La2MgIn9 [P-3m1], +3% biaxial strain in the (0001) plane, other dimensions held; DFT-r2SCAN; mean nearest-neighbour distance: 3.318 Å; shortest La–neighbor distance in the first coordination shell: 3.423 Å; longest La bond length in the first coordination shell: 3.461 Å
Ca4Ag2PbBi [R-3m]; PET-OMAD-S (machine-learned potential); mean atomic volume: 26.6 Å3/atom
HfTaO4 [R-3m]; TPSS (remark: doubtful: it includes the strain energy of another functional's geometry); formation energy from the elements: -2.93 eV/atom
AgCl [P63mc]; PBEsol+U; mean atomic volume: 25.4 Å3/atom [observed: AgCl (Fm-3m): volume 21.33 Å³/atom (diffraction)]
Sr2CoMnO5 [Ima2]; DFT-r2SCAN; magnetization M: 0.00 μB per atom
Co2VSi [Fm-3m]; DFT (LDA); magnetization M: 0.48 μB per atom
ZrSSe, 2D form, -1.6% biaxial strain in its plane; GLLB-SC; electron effective mass: 0.40 m_e
FePtCoNi [Pmmm]; DFT-r2SCAN; magnetization M: 1.50 μB per atom [observed: FePtCoNi (alloy, Fm-3m): saturation moment per atom 1.452 μB (50 K, isothermal magnetization)]
As2AlB3N6 [P3m1], at 8 GPa; GFN1-xTB (tight binding); near-Fermi-level density of states (DOS, window half-width ≈ 0.4 eV): 0.228 states/eV per atom
Ta4VN5 [P-6m2], +0.8% biaxial strain in the (0001) plane; DFT-PBEsol; near-Fermi-level density of states (DOS, window half-width ≈ 0.2 eV): 0.075 states/eV per atom; elastic strain energy: 3.161 meV atom⁻¹; mean in-plane stress σ_∥ (positive = tensile): 6.287 GPa
FePtGe2 [P21], +2.4% biaxial strain in the (001) plane; DFT-PBE; highest spin moment of any atom: 1.710 μB; elastic strain energy: 5.559 meV atom⁻¹; mean in-plane stress σ_∥ (positive = tensile): 2.269 GPa
Al7GaN4P4 [Pm], +4.5% shear strain between [010] and [001]; DFT-HSE06 (remark: doubtful: the step to a band edge, which was taken from another method's bands, may not hold here); calculated E_gap: 0.34 eV
NaCl-type holmium monoarsenide, +3% biaxial strain in the (110) plane, other dimensions held; revTPSS (remark: not the ground state); magnetization M: 1.97 μB per atom
CrFe3O6 [R3]; DFT-PBEsol; magnetization M: 0.20 μB per atom
GaP (gallium(III) phosphide) [R-3m]; DFT (LDA); calculated E_gap: 0.67 eV [observed: GaP (zinc-blende, F-43m): band gap 2.3 eV (indirect)]
Ga4AlP2As3 [I-4m2]; PET-OMat-S (machine-learned potential) (remark: without LO-TO splitting); highest-frequency Γ mode without LO–TO splitting: 382 1/cm
CsAuO [Cmcm]; RPBE+D3; calculated E_gap: 1.75 eV
Ga6AlSb2As5 [Cm]; DFT-PBE; formation energy from the elements: -0.29 eV/atom
Ta2O5 (tantalum(V) oxide) [Cmmm], -1% biaxial strain in the (100) plane; HSE06@PBE; calculated minimum direct band gap: 4.589 eV [observed: unstrained Ta2O5 (Amm2): band gap 4.0 eV (powder, diffuse reflectance)]
Ba2ZrTiO6 [P4/mmm], -4.5% biaxial strain in the (001) plane; rigid-ion Morse (force field); elastic strain energy: 68.95 meV atom⁻¹; mean in-plane stress σ_∥ (positive = tensile): -19.52 GPa
MnMoN2 [P-6m2]; WC (remark: not the ground state); near-Fermi-level density of states (DOS, window half-width ≈ 0.2 eV): 0.490 states/eV per atom; average Fermi velocity: 1.898 10⁵ m/s; spin polarization ratio near the Fermi energy: 53.96 %; highest spin moment of any atom: 2.647 μB
InGaBi2 [P3m1]; PBE+D3(BJ); near-Fermi-level density of states (DOS, window half-width ≈ 0.2 eV): 0.083 states/eV per atom
Zr2S3Te [Pmn21], -1% biaxial strain in the (010) plane; SCAN (remark: doubtful); near-Fermi-level density of states (DOS, window half-width ≈ 0.4 eV): 0.288 states/eV per atom
CoTi [Pm-3m], on the lattice of CoFe; DFT-PBEsol; magnetization M: 0.00 μB per atom